* tetragonal Al1 Zn2 Zr5 (space group I4/mmm): DFT-LDA density of electronic states g(E) within roughly 0.2 eV on either side of the Fermi level 0.894 states/eV per atom
* PtCuGaIn (space group F-43m): MACE-MPA-0 (machine-learned potential) formation energy -0.20 eV atom⁻¹
* Fe3Co2 (space group P-3m1): PBEsol+SOC calculated bandgap 0.00 eV
* monoclinic Cd2 Hg4 S3 Se3 (space group Cm), (100) in-plane biaxial strain of -2.4%: DFT (PBEsol) elastic strain energy 4.454 meV/atom, average in-plane stress (σ_xx + σ_yy)/2 (tensile > 0) -1.074 GPa
* Ti15Cd6Bi2As (space group Fmmm): rev-vdW-DF2 density of electronic states g(E) within roughly 0.4 eV on either side of the Fermi level 1.039 states/eV per atom
* trigonal InSeBr (indium selenide bromide) (space group P3m1): rev-vdW-DF2 formation energy -0.76 eV atom⁻¹
* orthorhombic As2 Ga2 In1 N1 (space group Imm2): mBEEF calculated bandgap 0.00 eV
* orthorhombic Pb1 Ti5 (space group Cmmm): EAM (force field) (remark: doubtful: it relaxed to a cell whose proportions differ from the given one's by over 8%) volume per atom 20.8 A^3/atom
* tetragonal Bi1 Ga1 In6 (space group P4/mmm): HSE06 hybrid DFT density of electronic states g(E) within roughly 0.2 eV on either side of the Fermi level 0.388 states/eV per atom
* orthorhombic Bi1 O2 Se1 Y1 (space group Cmcm), (100) in-plane biaxial strain of -1.2%: r2SCAN meta-GGA volume per atom 17.7 A^3/atom
* Ruddlesden-Popper strontium orthotitanate, (001) in-plane biaxial strain of +1%: vdW-DF-cx volume per atom 13.7 A^3/atom [expt.: unstrained Sr2TiO4 (I4/mmm): volume = 13.58 Å³/atom (diffraction)]
* cubic Ba₂YNbO₆ (BYNO) (space group Fm3̄m), uniaxially strained by +1% along [111], zero transverse strain: DFT (PBEsol) (remark: doubtful) effective mass of electrons 0.67 m_e
* tetragonal CO₂ (carbon dioxide) (space group P4₂/mnm): DD-RSH-CAM calculated smallest direct gap 12.75 eV
* monoclinic Ni1 Pd1 Pt2 Zr4 (space group Pm): r2SCAN meta-GGA density of electronic states g(E) within roughly 0.2 eV on either side of the Fermi level 0.705 states/eV per atom
* hexagonal Cu6 Mo1 Ti2 (space group P6/mmm), P = 4.5 GPa: SCAN+rVV10 volume per atom 12.3 A^3/atom
* FePt6Pd (space group Pmm2): HISS calculated bandgap 0.00 eV
* tetragonal Al1 Ga1 Mn1 (space group P4₂/mmc): LAK (remark: doubtful: it includes the strain energy of another functional's geometry) formation energy -0.04 eV atom⁻¹
* trigonal Cl6 Mg2 Pb1 (space group P3̄1m), (0001) in-plane biaxial strain of +3%: HSE06 hybrid DFT calculated bandgap 5.14 eV
* tetragonal EuHCl (europium hydride chloride) (space group P4/nmm), -1% strain applied along the [110] axis: DFT (PBEsol) cell parameter a 3.895 Å, unit-cell parameter c 6.824 Å, D_calc 6.045 g/cc, mean NN distance 2.564 Å, shortest center-to-vertex distance in the Eu coordination polyhedron 2.385 Å, longest Eu–neighbour distance in the first coordination sphere 2.385 Å [expt.: unstrained EuHCl (P4/nmm): a = 4.07 Å (powder, Guinier X-ray diffraction)]
* triclinic As7 O12 Sb1 (space group P1): r2SCAN+D3(BJ) formation energy -1.29 eV atom⁻¹
* tetragonal Bi2 Ca5 O2 (space group P4/mmm): evGW0@r2SCAN calculated bandgap 2.07 eV
* fcc silver: DFT-LDA density of electronic states g(E) within roughly 0.2 eV on either side of the Fermi level 0.270 states/eV per atom, mean magnitude of the group velocity on the Fermi surface 14.02 10⁵ m/s
* orthorhombic ordered Ti₁.₅Hf₁.₅V (space group Immm), P = 4 GPa: r2SCAN meta-GGA density of electronic states g(E) within roughly 0.2 eV on either side of the Fermi level 1.736 states/eV per atom
* monoclinic C₂H₁₂F₆N₆Ti (space group C2/m): HSE06+D3(BJ) (remark: without LO-TO splitting) ω_max(Γ) 3607 cm^-1